DFT results

Calculations on hexagonal In3 Ni2 Se6 V1 (P-62m) with PBEsol yield an energy of formation of -0.2 eV per atom.
Calculations on Au4Ag2ZnCd (I4/mmm) (+3% uniaxial strain along [110], other dimensions held) with r²SCAN yield a lowest optical phonon at the zone centre (negative if imaginary) of 43.58 cm⁻¹.
Calculations on monoclinic Al3 As1 P1 Sb1 (Cm) with optPBE-vdW yield a mean electron mass of 0.35 electron masses.
With PET-OMat-S+D3(BJ) (machine-learned potential), we obtain for tetragonal Cl4 Pb1 (I-42m) (at 6 GPa) (remark: without LO-TO splitting) a top optical phonon of 350 cm⁻¹.
Calculations on GaAlBAs3 (P3m1) with r²SCAN yield an energy of formation of -0.2 eV per atom.
With PET-OMat-S (machine-learned potential), we obtain for AgHg2InSe3S (Cm) an energy of formation of -0.3 eV per atom.
With SevenNet-l3i5 (machine-learned potential), we obtain for trigonal Pd1 Te2 (P-3m1) (-1% uniaxial deformation along [11-20]) a volume of 25 Å³ per atom. Experimentally, unstrained Pd1 Te2 (P-3m1) has a volume of 23.90 Å³/atom (113 K, diffraction).
With PBEsol+SOC, we obtain for trigonal La2 O2 Te1 (P-3m1) a mean electron mass of 0.69 electron masses.
Calculations on Ca3HfZr2Bi6 (C2/m) with PET-OMAD-S (machine-learned potential) yield a shear modulus (Hill average) of 25.96 GPa, a Young's modulus (Hill average) of 67.08 GPa, a highest zone-centre vibration of the computed cell of 178.0 cm⁻¹, an energy of mixing from CaZrBi2 and CaHfBi2 in the R-3m structure of 0.012 meV/atom, a Poisson's ratio (Hill average) of 0.292 and a longitudinal speed of sound in a polycrystal of 3.260 km/s.
With LDA, we obtain for Pb6SiO8 (F-43m) an energy of formation of -1.7 eV per atom.
Calculations on trigonal I2 Se1 Sr2 (P-3m1) with LDA yield a lowest optical phonon at the zone centre (negative if imaginary) of 47.89 cm⁻¹.
Calculations on LaNi3Ag2 (Cmmm) with MACE-MPA-0 (machine-learned potential) yield a shear modulus (Hill average) of 38.68 GPa, a Young's modulus (Hill average) of 102.0 GPa, a Poisson's ratio (Hill average) of 0.318, a longitudinal speed of sound in a polycrystal of 4.136 km/s, a transverse speed of sound in a polycrystal of 2.137 km/s and an elastic Debye temperature of 275.2 K.
Calculations on rhombohedral Be3 Hg1 S3 Se1 (R3m) (+2% [11-20] uniaxial strain, lateral dimensions fixed) with HSE06 yield a calculated smallest direct gap of 2.255 eV.
Calculations on tetragonal Ag1 Mo2 Ru1 (P4mm) with r2SCAN+D3(BJ)-ATM yield a volume of 16 Å³ per atom.
Calculations on rhombohedral Al4 As1 Ga1 Sb4 (R3m) with PBEsol yield a lowest optical phonon at the zone centre (negative if imaginary) of 36.05 cm⁻¹.
Calculations on 1T-SnSe2 (P-3m1) (at 4 GPa) with DD-r2SCANH yield a calculated smallest direct gap of 1.810 eV. Experimentally, SnSe2 (CdI2 type (C6), P-3m1) at ambient pressure has a smallest direct gap of 1.62 eV (direct transition, optical absorption).